Calculations on GeAs4Te7 [P-3m1] with r²SCAN+D4 yield a G of 25 GPa and an elastic modulus of 60 GPa.

With r²SCAN+rVV10, we obtain for the orthorhombic GeSe<sub>2</sub>(110) surface [Ibam, no. 72] an E<sub>vac</sub> − E<sub>VBM</sub> of 6.0 eV.

With rev-vdW-DF2, we obtain for KCl5 [Cm] a theoretical E<sub>gap</sub> of 2.1 eV.

Calculations on wurtzite-derived ZnSiN<sub>2</sub> with r2SCAN yield a D<sub>calc</sub> of 4.91 g/cc and a cohesion energy of 4.90 eV per atom.

With r2SCAN, we obtain for cubic AgRh<sub>2</sub>S<sub>4</sub> [Fd-3m, no. 227] (remark: the crystal is unstable) a reaction energy for loss of solid sulfur of 0.04 eV per S atom.

Calculations on the tetragonal Co<sub>5</sub>SiB<sub>2</sub>(114) surface [I4/mcm, no. 140] with r2SCAN yield a surface formation energy of 2.4 J m⁻².

With HSE06, we obtain for SrBiO3 [P21/c] a theoretical E<sub>gap</sub> of 1.2 eV.

With r2SCAN, we obtain for zinc-blende InP [F-43m] a G of 34 GPa and an elastic modulus of 88 GPa. Measurements on it find a shear modulus of 34.3 GPa (isotropic average of measured elastic constants) and a Young's modulus of 93.8 GPa (zincblende, isotropic polycrystal average).

With r2SCAN, we obtain for hexagonal MnPtAl [P6<sub>3</sub>/mmc, no. 194] a formation energy from the elements of -0.8 eV per atom.

With r²SCAN+rVV10, we obtain for C2H6SeSCl2 [Cm] a D<sub>calc</sub> of 2.10 g/cc, an energy above the lowest-energy combination of other phases of 61 meV/atom and a cohesion energy of 3.40 eV per atom.

Calculations on ZrNbGa [P63/mmc] (double counting: fixed, bands: pbesol, kelvin: 600) with PBEsol+DMFT at 600 K with a fixed double counting yield a proportion of states on the magnetic ions at the poorer edge of the DMFT band gap, defined as 0 if the gap is absent or set by a broad band of 0.00 %.

With r2SCAN, we obtain for monoclinic LiAgF<sub>2</sub> [C2/m, no. 12] a D<sub>calc</sub> of 5.61 g/cc and a cohesion energy of 3.69 eV per atom.

With r2SCAN, we obtain for tetragonal MnAu<sub>2</sub> [I4/mmm, no. 139] a cell volume per atom of 17 Å^3/atom.

Calculations on orthorhombic ErNiO<sub>3</sub> [Pnma, no. 62] with r2SCAN yield a G of 93 GPa and an elastic modulus of 243 GPa.

Calculations on monoclinic RbGeICl<sub>2</sub> [Cm, no. 8] with r²SCAN+rVV10 yield a cell volume per atom of 35 Å^3/atom.

With r2SCAN, we obtain for orthorhombic Tl<sub>2</sub>SnS<sub>3</sub> [Cmcm, no. 63] a formation energy from the elements of -0.5 eV per atom.